Computed values

calcium metatantalate in P4/mmm, No. 123 / HSE06 / average volume per atom 13.4 Å³ per atom; vs lab value: CaTa2O6 (Pnma): volume = 12.41 Å³/atom (diffraction)
Zr3Hf2S7Se3 in P3m1, No. 156 / rev-vdW-DF2 / average volume per atom 23.1 Å³ per atom
Ti2Al7 in Fmmm, No. 69 / EAM (force field) / average volume per atom 17.5 Å³ per atom
Lu2Pd5B4 in Fmmm, No. 69 / HSE06 / average volume per atom 13.5 Å³ per atom